Computed values

SiS2 (I-43m) by a learned potential, harmonic, on a structure that the potential relaxed and DFT didn't → lowest zone-center optical phonon frequency (MLIP, imaginary shown as negative) 91 cm^-1, MLIP highest zone-center phonon frequency without the non-analytical correction 587 cm^-1, MLIP-predicted frequency of the softest cell-doubling mode (negative for an unstable mode) 38 cm^-1, frequency of the most unstable phonon mode with a machine-learned interatomic potential (negative, or 0 if all modes are stable) 0 cm^-1, upper limit of the phonon spectrum predicted by an ML potential 605 cm^-1, mean phonon frequency ⟨ω⟩ (MLIP) 315 cm^-1 [experiment: SiS2 (bulk chain structure of edge-sharing tetrahedra, Ibam): highest zone-centre phonon = 630 cm⁻¹ (Raman)]
Ca2Nb2O7 (calcium pyroniobate) (Pna2_1, no. 33) by a learned potential, harmonic, on a structure that the potential relaxed and DFT didn't → lowest zone-center optical phonon frequency (MLIP, imaginary shown as negative) 48 cm^-1, MLIP highest zone-center phonon frequency without the non-analytical correction 948 cm^-1, MLIP-predicted frequency of the softest cell-doubling mode (negative for an unstable mode) 47 cm^-1, frequency of the most unstable phonon mode with a machine-learned interatomic potential (negative, or 0 if all modes are stable) 0 cm^-1, upper limit of the phonon spectrum predicted by an ML potential 956 cm^-1, mean phonon frequency ⟨ω⟩ (MLIP) 347 cm^-1
Ba3Al2TiB2O10F2 (Amm2, no. 38) by a learned potential, harmonic, on a structure that the potential relaxed and DFT didn't → lowest zone-center optical phonon frequency (MLIP, imaginary shown as negative) 83 cm^-1, MLIP highest zone-center phonon frequency without the non-analytical correction 1342 cm^-1, MLIP-predicted frequency of the softest cell-doubling mode (negative for an unstable mode) 43 cm^-1, frequency of the most unstable phonon mode with a machine-learned interatomic potential (negative, or 0 if all modes are stable) 0 cm^-1, upper limit of the phonon spectrum predicted by an ML potential 1391 cm^-1, mean phonon frequency ⟨ω⟩ (MLIP) 427 cm^-1
FeTaO4 (Cmmm) by a learned potential, harmonic, on a structure that the potential relaxed and DFT didn't → lowest zone-center optical phonon frequency (MLIP, imaginary shown as negative) 83 cm^-1, MLIP highest zone-center phonon frequency without the non-analytical correction 830 cm^-1, MLIP-predicted frequency of the softest cell-doubling mode (negative for an unstable mode) 29 cm^-1, frequency of the most unstable phonon mode with a machine-learned interatomic potential (negative, or 0 if all modes are stable) 0 cm^-1, upper limit of the phonon spectrum predicted by an ML potential 830 cm^-1, mean phonon frequency ⟨ω⟩ (MLIP) 371 cm^-1